Ta5ZrCN2 (P3m1) by PET-OMat-S (machine-learned potential) => mean atomic volume 14.0 A^3/atom
InBi (indium bismuthide) (P4/nmm, tetragonal), (001) biaxial strain, ε = +0.8% by rev-vdW-DF2 => mean atomic volume 31.7 A^3/atom; vs measured: unstrained InBi (P4/nmm): volume 29.88 Å³/atom (diffraction)
ordered ZrVAl$_{0.75}$Ga$_{0.25}$ (Amm2, orthorhombic) by PBEsol => mean atomic volume 17.1 A^3/atom
ordered Ge$_{0.5}$SiSn$_{0.5}$C (I$\bar{4}$m2, tetragonal) by LDA => mean atomic volume 15.1 A^3/atom
Ni$_{2}$O$_{4}$Pd (Cmmm, orthorhombic) by SevenNet-0 (machine-learned potential) (remark: not the ground state) => mean atomic volume 11.0 A^3/atom
K4ICl7 (P1) by PBEsol => mean atomic volume 33.6 A^3/atom
As$_{2}$SSc$_{3}$ (Immm, orthorhombic) by PET-MAD-S 1.6 (machine-learned potential) => mean atomic volume 19.6 A^3/atom
delafossite CoO$_{2}$Pd, [0001] axis strained uniaxially by +0.5% by PBEsol => mean atomic volume 10.1 A^3/atom
CHf$_{3}$N$_{3}$W (Amm2, orthorhombic) by HSE06 => mean atomic volume 11.4 A^3/atom
LiYAuIn (F-43m) by vdW-DF => mean atomic volume 21.0 A^3/atom
CaRaSe$_{2}$ (R$\bar{3}$m, rhombohedral) by optB88-vdW => mean atomic volume 32.3 A^3/atom
MoNbPd (P4/nmm, tetragonal), (001) biaxial strain, ε = +1% by r²SCAN => mean atomic volume 16.3 A^3/atom
Ta6W4CuRh (I4/mmm) by HISS => mean atomic volume 16.4 A^3/atom
LiRbS$_{2}$Zn (C2/c, monoclinic) by r²SCAN => mean atomic volume 22.3 A^3/atom
CaCdF$_{6}$Rb$_{2}$ (Fm$\bar{3}$m, cubic) by rev-vdW-DF2 => mean atomic volume 17.9 A^3/atom
BrCl$_{2}$HRb$_{4}$ (P2/m, monoclinic), [100] axis strained uniaxially by +1% by B1WC => mean atomic volume 35.3 A^3/atom
ordered CdS$_{0.25}$Se$_{0.5}$Te$_{0.25}$ (P$\bar{4}$m2, tetragonal) by PBEsol+D3 => mean atomic volume 28.0 A^3/atom
MoPt2-type VPt2 (Immm), -0.75% biaxial strain in the (010) plane by SG4 => mean atomic volume 14.1 A^3/atom; vs measured: unstrained VPt2 (Immm): volume 14.39 Å³/atom (diffraction)
NaBO$_{2}$ (sodium metaborate) (Cc, monoclinic) by MACE-MPA-0 (machine-learned potential) => mean atomic volume 13.3 A^3/atom; vs measured: NaBO2 (R-3c): volume 11.08 Å³/atom (diffraction)
Br$_{4}$HfI$_{2}$Ru (C2/m, monoclinic) by r2SCAN+D3(BJ) => mean atomic volume 31.6 A^3/atom
delafossite ScCuO2 (R-3m) by PBEsol => mean atomic volume 12.6 A^3/atom; vs measured: volume 12.75 Å³/atom (diffraction)
Ba2SeTe (R-3m) by r²SCAN => mean atomic volume 40.2 A^3/atom
KLiMgO$_{2}$ (C2/m, monoclinic) by r²SCAN => mean atomic volume 12.9 A^3/atom
GaInLaY (F$\bar{4}$3m, cubic) by r²SCAN => mean atomic volume 26.8 A^3/atom
AgCuInSc (F$\bar{4}$3m, cubic), (001) biaxial strain, ε = +1% by r2SCAN+SOC => mean atomic volume 17.8 A^3/atom
CaZnBr2 (R-3m) by MS-PBEl (remark: doubtful: it relaxed to a cell whose proportions differ from the given one's by over 8%) => mean atomic volume 50.6 A^3/atom
CrNb (Pm-3m) by mBEEF => mean atomic volume 14.4 A^3/atom
CuPtSr (P$\bar{6}$m2, hexagonal) by PBEsol => mean atomic volume 21.8 A^3/atom
SrPdMnGe2 (F222) by r²SCAN => mean atomic volume 19.9 A^3/atom
AgK$_{5}$O$_{2}$Te (P4/mmm, tetragonal) by r²SCAN => mean atomic volume 29.9 A^3/atom
AlMnSn (I4mm, tetragonal) by HSE06 => mean atomic volume 15.0 A^3/atom
Be2ZnCdSe4 (Pm) by r²SCAN => mean atomic volume 21.0 A^3/atom